Task: estimate the HSE06 hybrid DFT result for Cs2NaGaBr6 (space group Fm-3m) (on the lattice of Cs2NaInBr6).
Answer: calculated smallest direct gap 2.695 eV

Q: What does r2SCAN+D3(BJ)-ATM give for Cd<sub>3</sub>In<sub>3</sub>P<sub>3</sub>SeS<sub>2</sub> (space group Cm) (remark: doubtful)?
A: The static dielectric constant is 11.0.

Task: estimate the SCAN+rVV10 result for LiGeNO (space group R3m) (remark: doubtful: the cell isn't fully relaxed).
Answer: volume 10.6 Å³ per atom

Q: What does LAK give for tantalum metal (space group Im-3m) (+4.5% shear strain between [110] and [001])?
A: The density of states within about 0.2 eV of the Fermi level is 1.302 states/eV per atom, the mean Fermi velocity is 5.668 10⁵ m/s, the Drude plasma energy (mean over directions) is 8.082 eV, the resistivity times mean free path, ρλ (mean over directions) is 4.784 10⁻¹⁶ Ω m² and the shear stress is 3.765 GPa.
In the lab, unstrained Ta (Im-3m) shows a plasma energy of 7.2 eV (295 K, Drude fit).

Q: What does Stillinger-Weber (force field) give for Cd₃STeSe (space group Cm)?
A: The shear modulus (Hill average) is 28.36 GPa, the Young's modulus (Hill average) is 71.83 GPa, the highest zone-centre vibration of the computed cell is 349.9 cm⁻¹, the energy of mixing from Cd3STe2 and Cd3SSe2 in the P3m1 structure is 4.760 meV/atom, the Poisson's ratio (Hill average) is 0.266 and the longitudinal speed of sound in a polycrystal is 4.000 km/s.

Q: What does rigid-ion Morse (force field) give for ordered Ba<sub>0.25</sub>Ca<sub>0.75</sub>O (space group P6<sub>3</sub>/mmc)?
A: The shear modulus (Hill average) is 41.64 GPa, the Young's modulus (Hill average) is 107.3 GPa, the elastic constant C11 is 126.4 GPa, the elastic constant C12 is 66.48 GPa, the elastic constant C13 is 42.64 GPa and the elastic constant C33 is 213.6 GPa.

Task: estimate the DFT (PBEsol) result for Sr<sub>2</sub>Ag<sub>2</sub>AsPO<sub>8</sub> (space group Amm2).
Answer: electron effective mass 0.39 electron masses

Task: estimate the PET-OMat-S (machine-learned potential) result for Ga<sub>4</sub>AlN<sub>2</sub>As<sub>3</sub> (space group R3m) (+1% biaxial strain in the (0001) plane, other dimensions held).
Answer: lowest optical phonon at the zone centre (negative if imaginary) 44.66 cm⁻¹

Q: What does PBEsol0 give for SrMgPO<sub>4</sub>F (space group C2/c) (remark: without LO-TO splitting)?
A: The highest zone-center phonon is 1082 cm⁻¹.

Task: estimate the r2SCAN meta-GGA result for Li<sub>2</sub>Ga<sub>2</sub>SeTe<sub>3</sub> (space group C2) (remark: without LO-TO splitting).
Answer: highest zone-center phonon 333 cm⁻¹

Q: What does revPBE0 give for Na2La4Ta2S11O (space group P1)?
A: The calculated band gap is 3.00 eV.

Q: What does r2SCAN meta-GGA give for BaSr2Mg (space group P4/mmm)?
A: The density of states within about 0.2 eV of the Fermi level is 1.285 states/eV per atom, the mean Fermi velocity is 2.841 10⁵ m/s, the Drude plasma energy (mean over directions) is 2.842 eV, the Drude plasma energy (in the basal plane) is 2.774 eV, the Drude plasma energy (along c) is 2.974 eV and the resistivity times mean free path, ρλ (mean over directions) is 23.71 10⁻¹⁶ Ω m².

Task: estimate the PBEsol+DMFT result for PtNi2Si4 (space group R-3m) (at 3 GPa).
Answer: calculated band gap 0.00 eV

Q: What does HSE06 hybrid DFT give for Ba<sub>3</sub>P<sub>2</sub>O<sub>2</sub>Se<sub>6</sub> (space group P-3m1) (-1.5% biaxial strain in the (0001) plane)?
A: The calculated smallest direct gap is 1.921 eV.

Q: What does DFT-LDA give for Ba<sub>2</sub>CaSe<sub>3</sub> (space group P-3m1)?
A: The elastic Debye temperature is 246.5 K.

Q: What does r2SCAN+D3(BJ)-ATM give for LaAlGa<sub>2</sub>O<sub>6</sub> (space group R-3)?
A: The static dielectric constant is 14.7.

Q: What does DFT (PBEsol) give for BaAs<sub>2</sub>Sb (space group C2/m)?
A: The bulk modulus is 35 GPa.

Task: estimate the r2SCAN meta-GGA result for Sc2AlN3 (space group P-3m1).
Answer: volume 10.4 Å³ per atom

Task: estimate the PET-OMAD-S (machine-learned potential) result for yttrium oxytelluride (space group I4/mmm).
Answer: shear modulus (Hill average) 46.42 GPa, Young's modulus (Hill average) 116.9 GPa, elastic constant C11 307.4 GPa, elastic constant C12 -13.31 GPa, elastic constant C13 -22.51 GPa and elastic constant C33 236.4 GPa

Task: estimate the PBE0 result for Sr<sub>2</sub>Pb (space group Fm-3m).
Answer: calculated band gap 1.32 eV

Q: What does PBEsol+DMFT give for V<sub>3</sub>Al (space group Cmmm)?
A: The largest lasting moment of a d shell in the paramagnet is 0.344 μB, the largest instantaneous moment of a d shell is 1.932 μB and the mass enhancement of the quasiparticles is 1.334.

Task: estimate the DFT-LDA result for PdAl2 (space group Fm-3m).
Answer: lowest optical phonon at the zone centre (negative if imaginary) 247.0 cm⁻¹

Q: What does r2SCAN meta-GGA give for Ag<sub>4</sub>Sn (space group C2/m)?
A: The volume is 18.5 Å³ per atom.

Q: What does SCAN+rVV10 give for TiSn<sub>3</sub>S<sub>4</sub>Se<sub>4</sub> (space group P3m1)?
A: The formation energy is -0.62 eV per atom.